Simulation summary

| Crystal | Space group | Case | Method | Remark | Result | experimental value |
|---|---|---|---|---|---|---|
| NaFeAs | #129 | -2% uniaxial strain parallel to [001] | DFT-PBE | doubtful; without LO-TO splitting | highest optical phonon frequency at Γ 297 cm⁻¹ | unstrained NaFeAs (P4/nmm): highest zone-centre phonon 281 cm⁻¹ (single crystal, polarised Raman scattering) |
| GeSn3O8 | #143 | - | RPBE | - | enthalpy of formation -1.1 eV per atom | - |